Calculated properties

[GGA-PBEsol] CsCl-type TlCl: mean atomic volume = 26.7 Å³/atom; vs lab value: volume 29.68 Å³/atom (diffraction)
[GGA-PBEsol] PtSe2, two-dimensional crystal, -1.2% in-plane uniaxial strain perpendicular to the shortest lattice vector: ionization potential = 5.63 eV
[GFN1-xTB (tight binding)] ordered W0.25Mo0.75S2 (space group Pmm2), biaxially strained by +3% in the (010) plane (remark: doubtful: it relaxed to a cell whose proportions differ from the given one's by over 8%): harmonic average of the effective mass of holes over crystal directions = 0.855 m_0, strain-induced change in total energy = 18.72 meV per atom, average in-plane normal stress (+ tensile, − compressive) = 5.418 GPa
[GGA-PBEsol] ordered Cd0.25Mg0.75Se0.25Te0.75 (space group Pmm2): mean atomic volume = 31.8 Å³/atom
[Stillinger-Weber (force field)] CdHg5Te6 (space group P31m), sheared by +2.25% between the [1-100] and [0001] axes (remark: doubtful: the cell may not be fully relaxed): strain-induced change in total energy = 0.737 meV per atom
[vdW-DF-cx] Ag5CuSn6 (space group P-3m1): mean atomic volume = 22.5 Å³/atom
[PW91] Tl4V2O7 (space group P-3m1), uniaxially strained by +2% along [1-100]: harmonic average of the effective mass of holes over crystal directions = 0.723 m_0
[GGA-PBE] SnC (space group I-4m2) (remark: doubtful: it includes the strain energy of another functional's geometry): heat of formation = 1.37 eV/atom
[SevenNet-0 (machine-learned potential)] Gd3ZnC (space group Pm-3m) (remark: without LO-TO splitting): maximum zone-center phonon frequency (no LO-TO splitting) = 389 cm^-1
[PET-MAD-S 1.6 (machine-learned potential)] cubic perovskite KSnI3 (space group Pm-3m), at 2 GPa (remark: without LO-TO splitting): maximum zone-center phonon frequency (no LO-TO splitting) = 110 cm^-1
[GGA-PBEsol] Hf3Zr2C4N (space group R3m): mean atomic volume = 12.3 Å³/atom
[SevenNet-l3i5 (machine-learned potential)] Ga3Al2As4Sb (space group R3m), +1.6% biaxial strain in the (0001) plane: strain-induced change in total energy = 4.535 meV per atom, average in-plane normal stress (+ tensile, − compressive) = 1.784 GPa
[r²SCAN] La4PdCuO8 (space group C2/m): D(E) averaged from about 0.4 eV below to about 0.4 eV above E_F = 0.196 states/eV per atom
[GGA-PBE] Ba2TiSnO6 (space group P4/mmm), pressurized to 9 GPa (remark: doubtful): effective mass of electrons = 0.67 m_0
[SevenNet-l3i5 (machine-learned potential)] Cd5ZnS5Se (space group P2), -3% uniaxial strain along [001]: strain-induced change in total energy = 2.250 meV per atom, σ_uniaxial (tensile > 0) = -0.893 GPa
[rev-vdW-DF2] zinc-blende HfC (space group F-43m), +2.4% uniaxial strain along [111]: frequency of the lowest Γ-point optical mode (negative values denote imaginary frequencies) = 545.6 cm^-1